DFT results

crystal, symmetry, case, method, remark, result, lab value
Ba2YGaTe5, "Cmc2_1, No. 36", -, HSE06+D3, -, E_f -1.55 eV per atom, -
InF3 (indium trifluoride), "R-3c, No. 167", -, r2SCAN, -, V/N 14.9 Å³ per atom, volume = 15.19 Å³/atom (diffraction)
Ir (iridium), -, -, revPBE+D3, -, net magnetic moment μ 0.00 μB/atom, -
diamond cubic Si, Fd-3m, on the r2SCAN structure, HSE06, -, computed band gap 1.16 eV, band gap = 1.11 eV (cubic)
AuI (aurous iodide), "P4_2/ncm, No. 138", -, optB86b-vdW, -, V/N 31.9 Å³ per atom, volume = 32.48 Å³/atom (diffraction)
GdNi, "Cmcm, No. 63", -, HSE06+D3, -, net magnetic moment μ 3.68 μB/atom, "saturation moment per atom = 3.6 μB (orthorhombic CrB type, earlier magnetization measurement)"
BaSn5, P6/mmm, -, revPBE+D3, -, lattice parameter a 5.340 Å; c-axis lattice parameter 6.995 Å, "a = 5.368, c = 7.097 Å (hexagonal, AlB2-derived variant, 300 K, powder x-ray diffraction with Si internal standard)"
BaMnO3, P63mc, on the r2SCAN+U structure, "r²SCAN+U with independent particles and G0W0's gap, at long wavelengths", -, n 2.13; birefringence δ 0.222, -
cubic MnV2O4, -, -, PBE, -, spin magnetic moment μ_S on the manganese atom 3.70 μB; spin magnetic moment μ_S on the vanadium atom 1.39 μB, "ordered moment = 4.2 μB (for Mn, roughly, at 5 K, by neutron diffraction, on a powder), ordered moment = 1.3 μB (for V, roughly, at 5 K, by neutron diffraction, on a powder)"
hafnium tin carbide MAX phase, "P6_3/mmc, No. 194", -, PBE, -, bulk modulus 137 GPa, "bulk modulus = 169 GPa (211 MAX phase, hexagonal, powder, 300 K, high-pressure energy-dispersive XRD in DAC)"
AlB2-type HfB2, P6/mmm, -, HSE06, -, E_f -1.08 eV per atom, formation enthalpy = -80 kcal/mol (298 K)
211 MAX phase vanadium aluminium carbide, -, -, HSE06, -, bulk modulus 196 GPa, bulk modulus = 201 GPa (MAX phase)
normal spinel zinc iron oxide, -, -, RPBE, -, E_f -1.15 eV per atom, "formation enthalpy = -1169.4 kJ/mol, or -1.7314 eV/atom"
La10OSe14, "I4_1/acd, No. 142", r2SCAN+rVV10 optimized structure, "G₀W₀@r²SCAN, plus r²SCAN's shift by spin-orbit coupling", -, computed minimum direct energy gap 2.73 eV, -
D022 VNi3, I4/mmm, -, r²SCAN+D4, -, net magnetic moment μ 0.00 μB/atom, -
spinel cadmium dichromium tetraoxide, "Fd-3m, No. 227", -, PBE0, -, computed minimum direct energy gap 4.93 eV, -
scheelite-type potassium metaperiodate, -, -, BLYP, "of the electrons alone, at long wavelengths", n 1.61; birefringence δ 0.0306, "refractive index = 1.6205 (tetragonal, at 589 nm)"
ferberite (FeWO4), P2/c, -, B3LYP, -, computed band gap 2.74 eV, -
ZnWO4, P2/c, -, B3LYP, -, bulk modulus 129 GPa, "bulk modulus = 145 GPa (wolframite, powder, high-pressure x-ray diffraction)"
Sr2Nb2O7, Cmc21, -, PBE0, "of the electrons alone, at long wavelengths", n 2.01; birefringence δ 0.100, "refractive index = 2.16 (at 589 nm, middle principal value)"
CaMgSi (calcium magnesium silicide), "Pnma, No. 62", -, HSE06, -, E_f -0.47 eV per atom, -
CaMg2Bi2, P-3m1, -, HSE06, -, computed minimum direct energy gap 1.06 eV, -
Er, P63/mmc, -, BLYP, -, orientation-averaged shear modulus G 27.0 GPa; polycrystalline elastic modulus E 67.0 GPa; effective isotropic Poisson ratio 0.238; c11 78.0 GPa; c12 24.3 GPa; c13 24.0 GPa, "shear modulus = 28.3 GPa (hcp, 300 K), Young's modulus = 73.3 GPa (293 K), Poisson's ratio = 0.238 (hcp), C11 = 86.34 GPa (hexagonal, single crystal, 298 K), C12 = 30.5 GPa (hcp, single crystal, 298 K), C13 = 22.7 GPa (hcp, single crystal, 298 K)"
SrGe2 (strontium digermanide), "P-3m1, No. 164", -, HSE06+D3, -, computed band gap 0.00 eV, -